Calculated properties

The (100) surface plane of LaMgNO (Pca2_1) (14.2 Å thick) was studied in HISS, where its calculated minimum vertical band gap equals 2.860 eV.
Within HSE12, Ce2N2Se (P-3m1) is found to have a calculated minimum vertical band gap of 2.301 eV.
CuH (P6_3mc) was studied in HSE06, where its calculated minimum vertical band gap equals 2.475 eV.
Within sX-LDA, the (11-20) surface plane of AlAs4BGa2 (R3m) (3.9 Å thick) is found to have a calculated minimum vertical band gap of 2.122 eV.
Within LDA, AlKS2 (C2/c) is found to have a calculated minimum vertical band gap of 3.145 eV.
Within r2SCAN, BiO8SbSc2 (Cmmm) (remark: doubtful) is found to have a calculated minimum vertical band gap of 1.102 eV.
HfLi2Na2O4 (C2/m) was studied in HSE06, where its calculated minimum vertical band gap equals 4.918 eV.
The (010) surface plane of AlInTe3 (P2_1/c) (12.2 Å thick) was studied in HSE12+SOC, where its calculated minimum vertical band gap equals 1.644 eV.
Within MS0, a two-dimensional crystal of AuI (C2/m) (thickness 1 layer) is found to have a calculated minimum vertical band gap of 2.156 eV.
Within HSE06, the (010) surface plane of AsGa2In3Sb4 (Cm) (6.7 Å thick) is found to have a calculated minimum vertical band gap of 0.839 eV.
Within r²SCAN+rVV10, a two-dimensional crystal of As2Se3 (C2/m) (2 ML) is found to have a calculated minimum vertical band gap of 0.957 eV. In experiments on bulk As2Se3 (phase not stated), the smallest direct gap is 2.2 eV (single crystal, optical absorption and photoconduction).
The (11-20) surface plane of Ga4N3P (R3m) (6.7 Å thick) was studied in HSE06, where its calculated minimum vertical band gap equals 1.797 eV.
The (001) surface plane of Cs2H2Pd (Pnnm) (16.3 Å thick) was studied in HISS+SOC, where its calculated minimum vertical band gap equals 2.469 eV.
Within HSE06, Cd4ZnSe2Te3 (Imm2) is found to have a calculated minimum vertical band gap of 1.373 eV.
A sheet of HfTi2Se6 (P-31m) (2 layers) was studied in HSE06+D3(BJ), where its calculated minimum vertical band gap equals 0.966 eV.
Within HISS, the (001) surface plane of scheelite-type O4ScV (10.5 Å thick) is found to have a calculated minimum vertical band gap of 4.873 eV. When bulk O4ScV (I41/amd) is measured, the optical gap is 3.49 eV (77 K, lowest band of the luminescence excitation spectrum).
Within HSE06, the (11-20) surface plane of BeTe3Zn2 (P3m1) (6.3 Å thick) is found to have a calculated minimum vertical band gap of 2.671 eV.
Within AM05, the (100) surface plane of Cs2F5OV (I4mm) (6.2 Å thick) is found to have a calculated minimum vertical band gap of 3.004 eV.
Within HSE06, ordered GaP0.75Sb0.25 (Cm) is found to have a calculated minimum vertical band gap of 1.034 eV.
The (001) surface of Sr5Se4Te (I4/m) (12.6 Å film) was studied in r2SCAN, where its calculated minimum vertical band gap equals 2.614 eV.
Within LDA, the (110) surface of GeSi3 (I-42d) (3.9 Å film, hydrogen-capped) is found to have a calculated minimum vertical band gap of 2.039 eV.
Within HSE06, the (11-20) surface plane of ordered In0.2Ga0.8P (R3m) (3.9 Å thick) is found to have a calculated minimum vertical band gap of 2.738 eV.
AgFSrTe (P4/nmm) was studied in LDA, where its calculated minimum vertical band gap equals 1.182 eV.
Ge3N4O3Y2 (P-42_1m) was studied in r²SCAN+D3(BJ), where its calculated minimum vertical band gap equals 3.227 eV.